Calculated properties

r²SCAN+rVV10 gives zincblende AlAs a volumetric mass density of 3.73 g/cm³, an energy above the convex hull of competing phases of -606 meV per atom and an E$_{coh}$ of 4.01 eV per atom. Experiment gives AlAs (F-43m) a density of 3.76 g/cm³ (cubic, 300 K) and a cohesive energy of 178 kcal/mol, or 3.86 eV per atom (four-coordinate structure).
r²SCAN predicts that RhTiZn (space group P6$_3$/mmc, No. 194) has a maximum local moment m$_{max}$ of 0.29 μ_B, a magnetic polarization J of 0.00 T, an abs((N_↑ − N_↓)/(N_↑ + N_↓)) at E$_F$ of 0.00 % and an E(lowest non-FM order) − E(FM) of -6 meV per magnetic atom.
r²SCAN+U predicts that CrNa$_2$O$_4$Rb (space group I$\bar{4}$2m, No. 121) has a bulk modulus of 48 GPa.
r²SCAN predicts that C$_2$CrTi (space group R$\bar{3}$m, No. 166) has a volumetric mass density of 5.45 g/cm³, an energy above the convex hull of competing phases of 66 meV per atom, an E$_{coh}$ of 6.27 eV per atom and a DOS at the Fermi level of 0.49 per eV per atom.
r²SCAN predicts that F$_5$SrY (space group C2/c, No. 15) has an atomic volume of 13.6 Å³ per atom.
r²SCAN gives SnGeTe2 (space group Pm) an atomic volume of 31.1 Å³ per atom.
r²SCAN+rVV10 gives AsLa$_2$Sn (space group Cmcm, No. 63) a theoretical bandgap energy of 0.00 eV.
r²SCAN predicts that Ca2Pd2Ag (space group Immm) has a modulus of rigidity of 24 GPa and a Young's modulus of elasticity of 65 GPa.
r²SCAN+rVV10 gives α-CoNaO$_2$ an atomic volume of 9.2 Å³ per atom.
r²SCAN gives Co$_4$Si (space group P$\bar{1}$, No. 2) a ΔH$_f$ of -0.12 eV per atom.
r²SCAN predicts that ErHf$_3$N$_4$ (space group Pm$\bar{3}$m, No. 221) has a ΔH$_f$ of -1.92 eV per atom.
GGA-PBEsol predicts that an AlO$_6$Ta$_2$(110) slab (space group P4$_2$/mnm, No. 136) has a surface energy γ of 0.81 J/m2.
RPBE predicts that a tetragonal BFe$_2$(112) slab (space group I4/mcm, No. 140) has a work function Φ of 4.00 eV. In the lab, BFe2 (I4/mcm) shows a work function of 3.3 eV.
r²SCAN+rVV10 predicts that VZn$_6$ (space group Fm$\bar{3}$m, No. 225) has an atomic volume of 15.3 Å³ per atom.
HSE06 predicts that cotunnite (Cl$_2$Pb) has a theoretical direct gap E$_g$^dir of 4.97 eV. In experiments on it, the band gap is 4.86 eV (probably a direct gap, at an unstated temperature, from optical spectra, on microcrystals embedded in NaCl).
r²SCAN predicts that C$_3$Ta$_2$Zr (space group P$\bar{3}$m1, No. 164) has an atomic volume of 11.7 Å³ per atom.
r²SCAN gives Zn15MoO16 (space group Cm) a modulus of rigidity of 37 GPa and a Young's modulus of elasticity of 102 GPa.
r²SCAN+rVV10 predicts that an AgGaSTe(20$\bar{1}$) slab (space group Cc, No. 9) has a surface energy γ of 0.47 J/m2.
r²SCAN gives SbU (space group Pm$\bar{3}$m, No. 221) an atomic volume of 26.6 Å³ per atom. Experimentally, SbU (Fm-3m) has a volume of 29.45 Å³/atom (diffraction).
the study of a defect in HSE06 (with r²SCAN's lattice and size correction) gives an indium dopant on a calcium site (In$_\text{Ca}$) in Ca$_4$O$_9$P$_2$ (space group P2$_1$, No. 4) a depth of the defect donor level from the conduction band edge (HSE06 hybrid functional) of 2.62 eV, an acceptor transition level of the defect above the valence band maximum (HSE06) of 3.68 eV and a deepest defect level from the nearest band edge (HSE06) of 2.62 eV.
r²SCAN+rVV10 gives Y5AsSe4 (space group Immm) a bulk modulus of 86 GPa.
r²SCAN predicts that Se$_4$TeZn$_5$ (space group I$\bar{4}$, No. 82) has a volumetric mass density of 5.37 g/cm³, an energy above the convex hull of competing phases of 11 meV per atom and an E$_{coh}$ of 2.75 eV per atom.
a hydrogen-like model (on r²SCAN's band mass) gives interstitial Li in HgGa4Sb4Te (space group R3m) (remark: a hydrogen-like estimate) a donor ionisation energy (E$_C$ − E$_D$) of 0.00 eV and an energy separation between the deepest defect level and the nearest band edge of 0.00 eV.
r²SCAN+rVV10 gives GaSb$_3$SnZn (space group Imm2, No. 44) a net spin moment of 0.00 μ_B/atom.